Formula, Symmetry, System, Functional, Remark, Result, experimental value
HfSnSSe3, "P3m1, trigonal", "biaxial ε∥ = +3%, (0001) plane", LDA, -, calculated smallest direct gap 0.955 eV, -
α-trisilicon tetranitride, -, -, PBE, -, calculated smallest direct gap 4.718 eV, "optical gap 5.6 eV (powder, diffuse reflectance edge)"
hafnium(IV) carbide, "P63mc, hexagonal", -, PET-MAD-S 1.6 (machine-learned potential), doubtful: the cell is unstable against strain in DFT, bulk modulus 154 GPa, HfC (Fm-3m): bulk modulus 242 GPa (room-temperature experiment of Brown et al. 1966)
Ga7P3Sb4, "Imm2, orthorhombic", lattice fixed to that of In7P3Sb4, PBE, -, mean distance to the nearest neighbour 2.724 Å; mean distance from the Ga site to its 4 nearest neighbours 2.750 Å, -
Mo12Pt2AgAl, P2/m, -1% biaxial strain in the (010) plane, MACE-MPA-0 (machine-learned potential), -, volume 16 Å³/atom, -
Ni2FeCo, "Pmm2, orthorhombic", -, LDA, -, calculated band gap 0.0 eV, -
hexagonal-diamond germanium, "P63/mmc, hexagonal", "-2.25% [11-20] uniaxial strain, lateral dimensions fixed", Tersoff (force field), -, "energy relative to the unstrained cell 5.807 meV/atom; uniaxial stress, positive in tension -3.669 GPa", -
NbReS4, -, "sheet, +0.8% biaxial strain in its plane", CHGNet 0.3.0+D3(BJ) (machine-learned potential), -, "energy relative to the unstrained cell 1.175 meV/atom; mean in-plane stress, positive in tension 0.881 N/m", -
Ag3In4, "I4/mmm, tetragonal", -0.75% axial strain in the [001] direction, r2SCAN, -, "density of states within about 0.2 eV of the Fermi level 0.326 states/eV per atom; energy relative to the unstrained cell 0.197 meV/atom; uniaxial stress, positive in tension -0.282 GPa", -
SiGe, "P1, triclinic", P = 10 GPa, Tersoff (force field), doubtful: it relaxed to a cell whose proportions differ from the given one's by over 8%, lowest optical phonon at the zone centre (negative if imaginary) 104.2 cm⁻¹, -
spinel magnesium gallium oxide, "Fd-3m, cubic", P = 6 GPa, CHGNet 0.3.0 (machine-learned potential), -, volume 10 Å³/atom, -
Ti4Co5Ni, "P4/mmm, tetragonal", -, PET-OMat-S (machine-learned potential), -, volume 13 Å³/atom, -